DFT results

Measurements on MoS2 (P63/mmc) find a highest zone-centre phonon of 470 cm⁻¹ (300 K, infrared reflectivity). Calculations on 2H-MoS2 (P6_3/mmc) with rev-vdW-DF2 yield a slope of wavenumber versus pressure for the highest mode at the Brillouin zone centre of 3.77 cm⁻¹ per GPa, a Grüneisen parameter γ of the highest Γ-point mode of 0.28, a Raman pressure coefficient ∂ω/∂p (highest-frequency Raman line) of 4.19 cm⁻¹ per GPa, a smallest zone-centre mode Grüneisen parameter γ_i (ω > 50 cm⁻¹) of 0.14, a bulk modulus under hydrostatic pressure of 35 GPa and a frequency of the highest optical mode at q = 0 neglecting LO–TO splitting of 464 cm⁻¹. Calculations on Sc2Fe3Co (R-3m) with r2SCAN meta-GGA yield a slope of wavenumber versus pressure for the highest mode at the Brillouin zone centre of 5.22 cm⁻¹ per GPa, a Grüneisen parameter γ of the highest Γ-point mode of 2.06, a Raman pressure coefficient ∂ω/∂p (highest-frequency Raman line) of 2.36 cm⁻¹ per GPa, a smallest zone-centre mode Grüneisen parameter γ_i (ω > 50 cm⁻¹) of 0.49, a bulk modulus under hydrostatic pressure of 128 GPa and a frequency of the highest optical mode at q = 0 neglecting LO–TO splitting of 324 cm⁻¹.